First-principles data

Q: What does PBE+D3 give for MgZnTe2 (space group #115)?
A: The hole effective mass (harmonic mean over directions) is 0.271 mₑ.

Task: estimate the GGA-PBEsol result for NaNGeO (space group #160).
Answer: hole effective mass (harmonic mean over directions) 1.295 mₑ

Task: estimate the DFT-LDA result for rock-salt cesium fluoride (space group #225).
Answer: hole effective mass (harmonic mean over directions) 1.554 mₑ

Task: estimate the r²SCAN result for InYNAs (space group #156).
Answer: hole effective mass (harmonic mean over directions) 0.235 mₑ

Q: What does GGA-PBEsol give for Cd2BeSeTe2 (space group #119)?
A: The hole effective mass (harmonic mean over directions) is 0.210 mₑ, the Voigt–Reuss–Hill shear modulus is 20.02 GPa, the Young's modulus (Voigt–Reuss–Hill average) is 53.05 GPa, the single-crystal elastic constant C11 is 79.93 GPa and the single-crystal elastic constant C12 is 26.16 GPa.

Q: What does r²SCAN give for zinc-blende BP (space group F-43m) (+0.75% biaxial strain in the (110) plane)?
A: The hole effective mass (harmonic mean over directions) is 0.267 mₑ, the strain energy per atom is 1.728 meV per atom and the mean in-plane normal stress in the tension-positive convention is 3.310 GPa.

Q: What does GGA-PBEsol give for GaBP2 (space group #156) ((0001) in-plane biaxial strain of +2.4%)?
A: The hole effective mass (harmonic mean over directions) is 0.313 mₑ, the strain energy per atom is 13.65 meV per atom and the mean in-plane normal stress in the tension-positive convention is 5.651 GPa.

Q: What does r²SCAN+D3(BJ) give for CdZn2S3 (space group #156)?
A: The hole effective mass (harmonic mean over directions) is 0.459 mₑ.

Q: What does BLYP give for TiSiC2 (space group #115) (+2% (110) biaxial strain, out-of-plane dimension fixed)?
A: The hole effective mass (harmonic mean over directions) is 1.319 mₑ, the strain energy per atom is 10.52 meV per atom and the mean in-plane normal stress in the tension-positive convention is 6.763 GPa.

Q: What does SCAN give for rock-salt PbSe (space group Fm-3m) (+3% uniaxial strain along [001])?
A: The hole effective mass (harmonic mean over directions) is 0.132 mₑ, the strain energy per atom is 9.481 meV per atom and the stress along the uniaxial loading direction (positive for tension) is 3.260 GPa.
In experiments on unstrained PbSe (halite, Fm-3m), the hole mass is 0.34 m_e.

Task: estimate the GLLB-SC result for ZnTe (space group F-43m).
Answer: hole effective mass (harmonic mean over directions) 0.213 mₑ
In the lab, it shows a hole mass of 0.6 m_e (300 K).

Q: What does r²SCAN give for K4CdSb2 (space group #166) (remark: doubtful)?
A: The hole effective mass (harmonic mean over directions) is 1.589 mₑ.

Task: estimate the rSCAN result for Rb2O6IBr (space group #160).
Answer: hole effective mass (harmonic mean over directions) 1.272 mₑ

Task: estimate the GGA-PBE result for InScAl2N4 (space group #166).
Answer: hole effective mass (harmonic mean over directions) 0.683 mₑ

Task: estimate the GLLB-SC result for InAlP2 (space group #156).
Answer: hole effective mass (harmonic mean over directions) 0.362 mₑ

Q: What does GGA-PBEsol give for B3 beryllium telluride?
A: The hole effective mass (harmonic mean over directions) is 0.276 mₑ, the Voigt–Reuss–Hill shear modulus is 41.51 GPa, the Young's modulus (Voigt–Reuss–Hill average) is 101.5 GPa, the single-crystal elastic constant C11 is 100.8 GPa and the single-crystal elastic constant C12 is 40.90 GPa.
Experiment gives BeTe (F-43m) a C11 of 89 GPa (film, Raman frequencies of folded acoustic phonons).